DFT results

Q: What does PBE give for Hf1 N1 in P6$_3$/mmc (under 5 GPa)?
A: The density of electronic states g(E) within roughly 0.2 eV on either side of the Fermi level is 0.249 states/eV per atom.

Task: estimate the PBE0 result for ordered Ge$_{0.875}$Si$_{0.125}$ in P3m1 (biaxial ε$_∥$ = -1%, (0001) plane).
Answer: theoretical E$_{gap}$ 1.27 eV

Task: estimate the r2SCAN result for La1 O4 Ta1 in Pmn2$_1$ (remark: doubtful).
Answer: hole effective mass (harmonic mean over directions) 1.635 m0

Q: What does PBE give for Mo3 N4 Nb1 in P-6m2 (biaxial ε$_∥$ = -0.5%, (0001) plane)?
A: The E$_{strained}$ − E$_{unstrained}$ is 1.149 meV/atom and the average in-plane stress (tensile positive) is -3.305 GPa.

Task: estimate the LDA result for Cd4 Co1 Se5 in R3m (under 2 GPa).
Answer: magnetic moment per atom 0.25 μB/atom

Q: What does PBEsol give for Hg1 Y1 in Pm-3m?
A: The second-order elastic constant C$_{44}$ is 39.73 GPa, the Voigt-Reuss-Hill Poisson ratio ν$_{VRH}$ is 0.330, the polycrystalline longitudinal sound velocity is 3.392 km s⁻¹, the transverse acoustic velocity v$_T$ in polycrystalline form is 1.708 km s⁻¹ and the θ$_D$^el is 196.0 K.

Task: estimate the rev-vdW-DF2 result for 1T-HfSe$_2$ (biaxial ε$_∥$ = +3%, (0001) plane).
Answer: hole effective mass (harmonic mean over directions) 0.488 m0, E$_{strained}$ − E$_{unstrained}$ 18.81 meV/atom and average in-plane stress (tensile positive) 3.773 GPa

Q: What does PBEsol give for GaAlNP in P3m1?
A: The lattice constant a is 3.500 Å, the unit-cell parameter c is 5.817 Å, the mass per unit volume is 3.812 g cm⁻³, the average nearest-neighbor distance is 2.035 Å, the minimum distance from Ga to its nearest neighbors is 2.099 Å and the d$_{max}$ from Ga to its first coordination shell is 2.337 Å.

Q: What does PBE+D3(BJ) give for rock-salt MgO (-1.5% uniaxial deformation along [110])?
A: The hole effective mass (harmonic mean over directions) is 0.865 m0, the E$_{strained}$ − E$_{unstrained}$ is 2.302 meV/atom and the σ (uniaxial, tension positive) is -4.954 GPa.

Task: estimate the MACE-MPA-0 (machine-learned potential) result for Ge1 O8 Sn2 Zn2 in C2/m.
Answer: compression modulus 124 GPa

Q: What does r2SCAN give for B6 N5 P1 in P31m?
A: The electron effective mass m* is 0.40 m0.

Q: What does PBE give for γ′-Ni3Al in Pm-3m (at 12 GPa)?
A: The magnetic moment per atom is 0.15 μB/atom.
In experiments on Ni3Al (L12, Pm-3m) at ambient pressure, the saturation moment per atom is 0.0575 μB.

Task: estimate the revPBE result for Bi2 Co1 Ir1 O6 in P4mm.
Answer: density of electronic states g(E) within roughly 0.2 eV on either side of the Fermi level 0.682 states/eV per atom, degree of spin polarisation around E$_F$ -72.81 % and largest atomic spin magnetic moment 2.140 Bohr magnetons

Q: What does PBE+D3(BJ) give for Ga2TeSe in P3m1 (at 6 GPa)?
A: The cell volume per atom is 23.8 A^3/atom.

Task: estimate the r2SCAN result for zinc-blende InAs in F-43m (biaxial ε$_∥$ = +0.75%, (110) plane) (remark: without LO-TO splitting).
Answer: ω$_{max}$(Γ) 207 cm-1
Measurements on unstrained InAs (F-43m) find a highest zone-centre phonon of 215 cm⁻¹ (polycrystal, far-infrared reflectivity).

Q: What does PBEsol give for Si4 Ti1 V1 in F222 (biaxial ε$_∥$ = -3.6%, (100) plane)?
A: The density of electronic states g(E) within roughly 0.2 eV on either side of the Fermi level is 0.280 states/eV per atom.